First-principles data

MoCo<sub>5</sub>Si<sub>4</sub> (P4/mmm, no. 123) by rev-vdW-DF2 → near-Fermi-level density of states (DOS, window half-width ≈ 0.2 eV) 0.695 states/eV per atom, spin polarization near the Fermi level -0.18 %, largest local spin magnetic moment μ<sub>spin</sub> 0.447 Bohr magnetons
TaMoS<sub>2</sub>Se<sub>2</sub> (R3m, no. 160) by SG4 → near-Fermi-level density of states (DOS, window half-width ≈ 0.2 eV) 0.431 states/eV per atom
ZrIrGa<sub>5</sub> (P4/mmm, no. 123), +2% (001) biaxial strain, out-of-plane dimension fixed by v2-sregTM → near-Fermi-level density of states (DOS, window half-width ≈ 0.2 eV) 0.403 states/eV per atom
Ca<sub>2</sub>LiAuIn<sub>4</sub> (Amm2, no. 38), lattice fixed to that of Sr<sub>2</sub>LiAuIn<sub>4</sub> by GGA-PBEsol → near-Fermi-level density of states (DOS, window half-width ≈ 0.2 eV) 0.390 states/eV per atom
CrCu<sub>3</sub> (Pmmn, no. 59), lattice fixed to that of CrRh<sub>3</sub> by DFT-LDA → near-Fermi-level density of states (DOS, window half-width ≈ 0.2 eV) 0.675 states/eV per atom, spin polarization near the Fermi level 20.68 %, largest local spin magnetic moment μ<sub>spin</sub> 3.187 Bohr magnetons
CaRh<sub>3</sub>Si<sub>2</sub> (P6/mmm, no. 191) by MS1 → near-Fermi-level density of states (DOS, window half-width ≈ 0.2 eV) 0.293 states/eV per atom
V<sub>3</sub>B<sub>4</sub> (Immm, no. 71), +3% strain applied along the [001] axis by r²SCAN → near-Fermi-level density of states (DOS, window half-width ≈ 0.2 eV) 0.397 states/eV per atom, strain energy per atom 14.05 meV/atom, σ<sub>uniaxial</sub> (tensile > 0) 17.31 GPa
CuAl2-type FeSn<sub>2</sub>, +4.5% [100]/[001] shear strain by r2SCAN+SOC → near-Fermi-level density of states (DOS, window half-width ≈ 0.2 eV) 0.453 states/eV per atom, largest local spin magnetic moment μ<sub>spin</sub> 2.170 Bohr magnetons, maximum absolute local orbital moment 0.072 Bohr magnetons [experiment: unstrained FeSn2 (I4/mcm): ordered moment = 1.7 μB (for Fe, 5 K, magnetic structure in MAGNDATA)]
Ni6AlSe2 (I4mm), on the lattice of Ni6AlTe2 by r²SCAN → near-Fermi-level density of states (DOS, window half-width ≈ 0.2 eV) 0.677 states/eV per atom
CeCoSb<sub>2</sub> (P4/nmm, no. 129) by GGA-PBEsol → near-Fermi-level density of states (DOS, window half-width ≈ 0.2 eV) 0.993 states/eV per atom, spin polarization near the Fermi level -8.04 %, largest local spin magnetic moment μ<sub>spin</sub> 1.001 Bohr magnetons
ScRh<sub>4</sub>In<sub>3</sub> (R-3m, no. 166) by vdW-DF3-opt1 → near-Fermi-level density of states (DOS, window half-width ≈ 0.2 eV) 0.537 states/eV per atom
Pd<sub>3</sub>In (Pm-3m, no. 221) by LAK → near-Fermi-level density of states (DOS, window half-width ≈ 0.2 eV) 0.729 states/eV per atom, mean carrier speed at the Fermi energy 3.654 10⁵ m/s
ordered Mg<sub>0.25</sub>Zn<sub>0.75</sub>Co (P4/mmm, no. 123) by optB86b-vdW → near-Fermi-level density of states (DOS, window half-width ≈ 0.2 eV) 1.519 states/eV per atom, spin polarization near the Fermi level -77.26 %, largest local spin magnetic moment μ<sub>spin</sub> 1.175 Bohr magnetons
CoNiSi<sub>2</sub> (Pmc2<sub>1</sub>, no. 26) by r²SCAN → near-Fermi-level density of states (DOS, window half-width ≈ 0.2 eV) 0.311 states/eV per atom
FeAlSn (I4mm, no. 107) by GGA-PBEsol → near-Fermi-level density of states (DOS, window half-width ≈ 0.2 eV) 0.211 states/eV per atom, mean carrier speed at the Fermi energy 5.522 10⁵ m/s, spin polarization near the Fermi level 74.62 %, largest local spin magnetic moment μ<sub>spin</sub> 1.172 Bohr magnetons, magnetocrystalline anisotropy energy (positive for an easy axis) 0.030 meV/atom, MAE per unit volume (positive for easy-axis anisotropy) 0.316 MJ/m³
Zr<sub>4</sub>TaN<sub>4</sub> (I4/m, no. 87) by SOGGA → near-Fermi-level density of states (DOS, window half-width ≈ 0.2 eV) 0.308 states/eV per atom
Y2AsSb (R-3m) by HSE → near-Fermi-level density of states (DOS, window half-width ≈ 0.2 eV) 0.092 states/eV per atom
FePt<sub>2</sub>Ni (P4/mmm, no. 123) by WC → near-Fermi-level density of states (DOS, window half-width ≈ 0.2 eV) 0.839 states/eV per atom, mean carrier speed at the Fermi energy 3.342 10⁵ m/s, spin polarization near the Fermi level -56.29 %, largest local spin magnetic moment μ<sub>spin</sub> 3.219 Bohr magnetons
MnIr<sub>2</sub>Al (P4/mmm, no. 123) by vdW-DF2 → near-Fermi-level density of states (DOS, window half-width ≈ 0.2 eV) 0.450 states/eV per atom, mean carrier speed at the Fermi energy 2.892 10⁵ m/s, spin polarization near the Fermi level 95.31 %, largest local spin magnetic moment μ<sub>spin</sub> 3.299 Bohr magnetons
Ti<sub>3</sub>AuIn<sub>2</sub> (P4/mmm, no. 123) by DFT-LDA → near-Fermi-level density of states (DOS, window half-width ≈ 0.2 eV) 0.974 states/eV per atom
Gd<sub>4</sub>BiSbC<sub>4</sub> (P4/mmm, no. 123) by BEEF-vdW → near-Fermi-level density of states (DOS, window half-width ≈ 0.2 eV) 0.351 states/eV per atom, spin polarization near the Fermi level -8.72 %, largest local spin magnetic moment μ<sub>spin</sub> 6.740 Bohr magnetons
Ta<sub>2</sub>B (I4/mcm, no. 140) by SCAN → near-Fermi-level density of states (DOS, window half-width ≈ 0.2 eV) 0.433 states/eV per atom
AsAl3N3Sb (Cm), on the lattice of InAl3N3Sb by GGA-PBEsol → near-Fermi-level density of states (DOS, window half-width ≈ 0.2 eV) 0.140 states/eV per atom
CuInSn<sub>6</sub> (R-3, no. 148) by r²SCAN (remark: doubtful: it relaxed to a cell whose proportions differ from the given one's by over 8%) → near-Fermi-level density of states (DOS, window half-width ≈ 0.2 eV) 0.458 states/eV per atom
Au<sub>4</sub>In<sub>3</sub>Sn<sub>3</sub> (P3m1, no. 156) by DFT-LDA (remark: doubtful) → near-Fermi-level density of states (DOS, window half-width ≈ 0.2 eV) 0.310 states/eV per atom
Ti3Sn (Pm-3m), +2.4% biaxial strain in the (110) plane, other dimensions held by GGA-PBEsol → near-Fermi-level density of states (DOS, window half-width ≈ 0.2 eV) 1.510 states/eV per atom, mean carrier speed at the Fermi energy 1.801 10⁵ m/s, strain energy per atom 17.53 meV/atom, average in-plane stress (tensile positive) 6.318 GPa
Fe<sub>7</sub>Ni<sub>3</sub> (C2/m, no. 12), +2% strain applied along the [001] axis by HISS (remark: doubtful: the cells may be in different spin or electronic states, so their differences needn't come from the stated change) → near-Fermi-level density of states (DOS, window half-width ≈ 0.2 eV) 0.265 states/eV per atom, spin polarization near the Fermi level -27.85 %, largest local spin magnetic moment μ<sub>spin</sub> 3.263 Bohr magnetons
RhCu<sub>7</sub> (Fm-3m, no. 225) by DFT-LDA → near-Fermi-level density of states (DOS, window half-width ≈ 0.2 eV) 0.452 states/eV per atom
FeAu<sub>5</sub> (Cmmm, no. 65) by GGA-PBEsol (remark: not the ground state) → near-Fermi-level density of states (DOS, window half-width ≈ 0.2 eV) 0.860 states/eV per atom, spin polarization near the Fermi level -68.21 %, largest local spin magnetic moment μ<sub>spin</sub> 3.068 Bohr magnetons
CaLaAg<sub>2</sub>Pb<sub>2</sub> (P-3m1, no. 164), lattice fixed to that of CaLaCu<sub>2</sub>Pb<sub>2</sub> by r²SCAN → near-Fermi-level density of states (DOS, window half-width ≈ 0.2 eV) 0.419 states/eV per atom
V<sub>2</sub>TiZr<sub>2</sub>N<sub>5</sub> (R3m, no. 160), -1.5% strain applied along the [0001] axis by GGA-PBEsol → near-Fermi-level density of states (DOS, window half-width ≈ 0.2 eV) 0.508 states/eV per atom, strain energy per atom 2.164 meV/atom, σ<sub>uniaxial</sub> (tensile > 0) -4.543 GPa
PbCrF<sub>6</sub> (R-3m, no. 166) by GGA-PBEsol → near-Fermi-level density of states (DOS, window half-width ≈ 0.2 eV) 0.787 states/eV per atom, spin polarization near the Fermi level 100 %, largest local spin magnetic moment μ<sub>spin</sub> 1.611 Bohr magnetons